First-principles data

compound & symmetry & method & remark & result & lab value \\
\hline
fcc Ir & Fm-3m & rev-vdW-DF2 & - & shear modulus of a randomly oriented polycrystal 228 GPa; E_iso 565 GPa; isotropic Poisson's ratio 0.242; elastic tensor component C11 606 GPa; elastic tensor component C12 244 GPa; elastic tensor component C13 244 GPa & shear modulus 220 GPa (298 K), Young's modulus 527 GPa (dynamic), Poisson's ratio 0.26, C11 600 GPa (fcc, single crystal, 298 K), C12 242 GPa (single crystal, 300 K) \\
antifluorite disodium selenide & - & HSE06+D3 & - & calculated E_g^dir 3.24 eV & - \\
ilmenite iron titanium trioxide & - & DFT (PBE) & - & magnetic moment 0.80 μ_B/atom & - \\
β-gallium monosulfide & - & DFT (LDA) & - & calculated band gap 1.37 eV & band gap 2.5 eV \\
zinc-blende InSb & F-43m & HSEsol & - & ε_inf 14.0 & electronic permittivity 15.68 (cubic) \\
SmCrO3 & Pnma & r2SCANh & 4f levels left out & calculated E_g^dir 3.95 eV & - \\
rock salt rubidium iodide & Fm-3m, #225 & PBE0 & - & calculated band gap 5.49 eV & band gap 6.1 eV (rocksalt) \\
MnP-type nickel monosilicide & - & r2SCANh & - & a 5.082 Å; lattice parameter b 3.347 Å; unit cell dimension c 5.524 Å & a = 5.15, b = 3.35, c = 5.6 Å (powder, X-ray diffraction, on the paper's own axes) \\